Benchmark for Sm3Ru2Ge4 (C2/m)

Volume
- measured: 20.09 Å³/atom (diffraction)
- calculated, DFT (r2SCAN): 20.6 Å³/atom